Simulation summary

We ran r2SCAN on A15 Mo3Si [Pm-3n] and found that its energy of formation is -0.3 eV/atom. When Mo3Si (Pm-3n) is measured, the formation enthalpy is -125.2 kJ/mol (298 K, combustion calorimetry).